How well do first-principles methods describe molybdomenite (PbSeO3)?

Formation energy: calculated: SevenNet-l3i5 (machine-learned potential) -1.043 eV/atom; MACE-MPA-0 (machine-learned potential) -1.2 eV/atom; vdW-DF2 -1.031 eV/atom; r²SCAN -1.117 eV/atom; LDA -1.286 eV/atom; GGA-PBEsol -1.101 eV/atom; r2SCAN+rVV10 -1.163 eV/atom; vdW-DF3-opt2 -1.143 eV/atom; optB86b-vdW -1.128 eV/atom; HSE -0.988 eV/atom; rev-vdW-DF2 -1.169 eV/atom; optB88-vdW -1.012 eV/atom; GGA-PBE -1.025 eV/atom | expt.: -127.3 kcal/mol, or -1.104 eV/atom (formation enthalpy, 298 K); -537.6 kJ/mol, or -1.114 eV/atom (formation enthalpy, monoclinic, 298 K); -532.08 kJ/mol, or -1.1029 eV/atom (formation enthalpy, single crystal, 298 K, solution calorimetry)
Volume: calculated: rVV10 16.32 Å³/atom; GGA-PBE 16.9 Å³/atom; HSE 16.42 Å³/atom; vdW-DF2 17.95 Å³/atom; LDA 14.99 Å³/atom; PET-OMat-S (machine-learned potential) 16.83 Å³/atom; rev-vdW-DF2 15.95 Å³/atom; MACE-MPA-0 (machine-learned potential) 17.07 Å³/atom; r2SCAN+rVV10 15.54 Å³/atom; vdW-DF3-opt2 15.86 Å³/atom; GGA-PBEsol 15.62 Å³/atom; optB88-vdW 16.53 Å³/atom; optB86b-vdW 15.89 Å³/atom; r²SCAN 15.98 Å³/atom | expt.: 16.00 Å³/atom (diffraction); 15.93 Å³/atom (diffraction)
Band gap: calculated: GLLB-SC 5.04 eV; vdW-DF2 2.48 eV; PW91 2.80 eV; PBE0@PBE 4.67 eV; LDA 2.66 eV; HSE 4.12 eV; rVV10 2.72 eV; DD-r2SCANH with spin-orbit coupling 4.72 eV; GGA-PBE 2.82 eV; rev-vdW-DF2 2.87 eV; r²SCAN 3.45 eV; GGA-PBEsol 2.78 eV; an optimally tuned hybrid with spin-orbit coupling 4.42 eV; WC 2.75 eV | expt.: 3.17 eV
Density: calculated: rev-vdW-DF2 6.959 g/cm³; vdW-DF3-opt2 7 g/cm³; optB86b-vdW 6.98 g/cm³; r2SCAN+rVV10 7.14 g/cm³; HSE 6.76 g/cm³; r²SCAN 6.95 g/cm³; rVV10 6.8 g/cm³; GGA-PBE 6.567 g/cm³; GGA-PBEsol 7.104 g/cm³ | expt.: 7.12 g/cm³ (molybdomenite, monoclinic, X-ray density); 7 g/cm³ (monoclinic, 298 K); 7.08 g/cm³ (monoclinic, X-ray density); 7.07 g/cm³ (molybdomenite, monoclinic, directly measured density)